DFT results

1. AgAlTe2 (I-42d), -1.6% uniaxial strain along [110]: PBEsol theoretical smallest direct gap 1.129 eV [expt.: unstrained AgAlTe2 (chalcopyrite, I-42d): band gap 2.35 eV]
2. MgGaScSe2Te2 (C2), with the lattice vectors of MgGaAlSe2Te2: HSE06 theoretical smallest direct gap 2.327 eV
3. Al<sub>4</sub>NAs<sub>2</sub>Sb (I-4, tetragonal), on the lattice of Ga4NAs2Sb: M05-2X theoretical smallest direct gap 2.976 eV
4. Sr2GeO4 (I4/mmm), +2% biaxial strain in the (001) plane: HSE06 theoretical smallest direct gap 4.846 eV
5. ferroelectric LN: HSE06 theoretical smallest direct gap 5.096 eV [expt.: smallest direct gap 3.9 eV (single crystal, 298 K, direct transition)]
6. Sc2O2S (P-3m1): HSE06 theoretical smallest direct gap 3.968 eV
7. ordered In<sub>0.75</sub>Al<sub>0.25</sub>As<sub>0.75</sub>Sb<sub>0.25</sub> (Pmm2, orthorhombic), at 1.5 GPa: N12-SX theoretical smallest direct gap 0.744 eV
8. ScLiK<sub>2</sub>I<sub>2</sub>Br<sub>4</sub> (I4/m, tetragonal), -0.75% biaxial strain in the (110) plane: DD-r2SCANH theoretical smallest direct gap 5.424 eV
9. In3GaTeS3 (Pm): revM06 theoretical smallest direct gap 3.429 eV
10. ordered KBa<sub>0.5</sub>Sr<sub>0.5</sub>I<sub>3</sub> (R3, rhombohedral), -1.5% biaxial strain in the (0001) plane, other dimensions held: LAK theoretical smallest direct gap 4.642 eV
11. ordered NaIn<sub>0.5</sub>Ga<sub>0.5</sub>Se<sub>2</sub> (I-4, tetragonal), at 1.5 GPa: HSE06 theoretical smallest direct gap 2.627 eV
12. Sn<sub>2</sub>ZrS<sub>3</sub>Se<sub>3</sub> (P3m1, trigonal), +1.5% uniaxial strain along [11-20], other dimensions held: GW (G0W0@r2SCAN) theoretical smallest direct gap 2.082 eV
13. hafnium(IV) nitride (Hf<sub>3</sub>N<sub>4</sub>) (R-3m, rhombohedral): mBJ theoretical smallest direct gap 2.472 eV [expt.: Hf3N4 (I-43d): band gap 1.8 eV (at an unstated temperature, by x-ray absorption and emission)]
14. gallium tantalate (GaTaO<sub>4</sub>) (Cmmm, orthorhombic): WC theoretical smallest direct gap 2.066 eV
15. Al<sub>3</sub>YN<sub>4</sub> (R3m, rhombohedral): HSE06 theoretical smallest direct gap 3.966 eV
16. ordered Cd<sub>0.2</sub>Mg<sub>0.6</sub>Zn<sub>0.2</sub>S<sub>0.4</sub>Te<sub>0.6</sub> (Cm, monoclinic), -2.4% biaxial strain in the (001) plane: HISS theoretical smallest direct gap 2.545 eV